Computed values

the rubidium manganese fluoride RbMnF5 (space group No. 123) was studied in r2SCAN+U, where its D_calc equals 3.34 g/cc and its formation energy ΔE_cp relative to the most competing phases equals 54 meV atom⁻¹.
Within DFT-r2SCAN, Fe3O4 (space group Pmma) is found to have a maximum local magnetic moment of 3.68 μB, a magnetisation μ_0M of 0.64 T, a Fermi-level spin polarization magnitude of 30 % and a lowest energy among non-FM spin configurations, referenced to FM of -217 meV per magnetic atom. Experimentally, Fe3O4 (Fd-3m) has an ordered moment of 3.6 μB (single crystal, for Fe, 298 K, B (octahedral) site, possibly 1.2% Ti, room temperature uncertain). Experimentally, Fe3O4 (spinel, Fd-3m) has a saturation magnetisation of 0.6 T (293 K).
Within DFT-r2SCAN, the barium calcium iridium hydride BaCaIrH5 (space group No. 12) is found to have a D_calc of 5.55 g/cc, a formation energy ΔE_cp relative to the most competing phases of 29 meV atom⁻¹ and a cohesive energy of the solid of 3.53 eV atom⁻¹.
intermetallic MnIr3Pt2Cu2 (space group No. 99) was studied in DFT-r2SCAN, where its maximum local magnetic moment equals 3.76 μB, its magnetisation μ_0M equals 0.00 T, its Fermi-level spin polarization magnitude equals 0.0 % and its lowest energy among non-FM spin configurations, referenced to FM equals -179 meV per magnetic atom.
Within DFT-PBE, the terbium nickel silicide TbNiSi2 (space group No. 63) is found to have a volume of 16.4 Å³ per atom. In the lab, TbNiSi2 (Cmcm) shows a volume of 16.24 Å³/atom (diffraction).
Within r2SCAN+D4, (C4H6O2)(Br2) (space group No. 2) is found to have a magnetic moment of 0.00 μB/atom.
the potassium copper niobium sulfide K2CuNbS4 (space group No. 70) was studied in an optimally tuned hybrid (PBE-based), where its tuned short-range Hartree–Fock exchange fraction equals 26.6 % and its spread Ω of the Wannier function used in the optimal tuning equals 2.22 Å².
Within DFT-r2SCAN, intermetallic YHf4TaGa4 (space group No. 83) is found to have a volume of 19.5 Å³ per atom.
the potassium lanthanum manganese telluride K2La2MnTe5 (space group No. 8) was studied in DFT-r2SCAN, where its maximum local magnetic moment equals 4.49 μB, its magnetisation μ_0M equals 0.00 T and its lowest energy among non-FM spin configurations, referenced to FM equals -45 meV per magnetic atom.
α-cobalt(II) sulfate was studied in PBEsol+U+V (U and V by linear response), where its PBEsol+U+V max. site moment equals 2.62 μB.
Within r2SCAN+rVV10, germanium diarsenide (space group No. 55) is found to have a computed E_g (direct) of 1.02 eV. Experimentally, it has a band gap of 1.06 eV (orthorhombic GeAs2 type).
Within DFT-HSE06, thallium(I) tungstate (space group No. 164) is found to have a volume of 21.1 Å³ per atom.
Within r2SCAN+U+rVV10, the chromium titanium fluoride CrTiF5 (space group No. 15) is found to have a D_calc of 3.60 g/cc.
Within DFT-PBE, the titanium nickel arsenide TiNiAs (space group No. 62) is found to have a D_calc of 7.23 g/cc, a formation energy ΔE_cp relative to the most competing phases of -100 meV atom⁻¹, a cohesive energy of the solid of 5.11 eV atom⁻¹ and a density of states at the Fermi energy of 0.76 per eV per atom.
the cesium thorium selenide Cs2ThSe3 (space group No. 12) was studied in DFT-HSE06, where its computed band gap E_g equals 3.27 eV.
zircon-type LuVO4 (space group I41/amd) was studied in DFT-r2SCAN, where its formation enthalpy equals -3.25 eV atom⁻¹.
Within DFT-r2SCAN, intermetallic ScNi2Zn (space group No. 225) is found to have a formation enthalpy of -0.40 eV atom⁻¹.
Within DFT-r2SCAN, intermetallic Mg3Pd4Pt2Cu3 (space group No. 115) is found to have a G of 46 GPa and an elastic modulus of 124 GPa.
cesium magnesium iodide (space group No. 194) was studied in r2SCAN+rVV10, where its formation enthalpy equals -1.48 eV atom⁻¹.
intermetallic RuGaAl (space group No. 129) was studied in DFT-r2SCAN, where its G equals 126 GPa and its elastic modulus equals 307 GPa.
Within DFT-HSE06, cesium difluorophosphate (space group No. 74) is found to have a computed E_g (direct) of 6.87 eV, a D_calc of 3.19 g/cc and a formation energy ΔE_cp relative to the most competing phases of 14 meV atom⁻¹.
lithium calcium aluminum fluoride (LiCAF) was studied in DFT-HSE06, where its computed band gap E_g equals 10.12 eV. When LiCaAlF6 (P-31c) is measured, the optical gap is 10.7 eV (optical absorption edge).
the sodium yttrium chloride NaYCl4 (space group No. 74) was studied in r2SCAN+rVV10, where its D_calc equals 2.62 g/cc, its formation energy ΔE_cp relative to the most competing phases equals 22 meV atom⁻¹ and its cohesive energy of the solid equals 4.29 eV atom⁻¹.
Ba2H4P2O6(HPO4) (space group No. 1) was studied in DFT-HSE06, where its computed band gap E_g equals 7.64 eV.